Simulation summary

[DFT-r2SCAN] monoclinic Fe3Si4 (space group C2/m, monoclinic): E_form = -0.08 eV atom⁻¹
[DFT-r2SCAN] tetragonal Ca2Pt4GaSn3 (space group P-4m2, tetragonal): E_form = -0.81 eV atom⁻¹
[DFT-r2SCAN] rhombohedral Sr3CaAl8 (space group R3m, rhombohedral): E_form = -0.30 eV atom⁻¹
[DFT-r2SCAN] trigonal KNa2H3 (space group P-3m1, trigonal): E_form = -0.26 eV atom⁻¹
[r²SCAN+U] elpasolite Cs2NaPuCl6: E_form = -2.37 eV atom⁻¹; vs experiment: formation enthalpy = -2.376 eV/atom (ideal cryolite (elpasolite), cubic, single crystal, 298 K, solution calorimetry with thermochemical cycle)
[r²SCAN+rVV10] C14H32Cl8Fe2N4O6 (space group P-1): E_form = -0.54 eV atom⁻¹
[DFT-r2SCAN] Ca6Ag16N (space group Im-3m): E_form = -0.31 eV atom⁻¹
[r²SCAN+rVV10] triclinic La7C3I10 (space group P-1, triclinic): E_form = -1.46 eV atom⁻¹
[DFT-r2SCAN] cubic PaIrSn (space group F-43m, cubic): E_form = -0.76 eV atom⁻¹
[DFT-r2SCAN] cubic Y12Co6Ni (space group Im-3, cubic): E_form = -0.02 eV atom⁻¹
[r²SCAN+rVV10] Ag3TeSe2 (space group P21/m): E_form = -0.03 eV atom⁻¹
[r²SCAN+rVV10] monoclinic TlTaI6 (space group C2/c, monoclinic): E_form = -0.58 eV atom⁻¹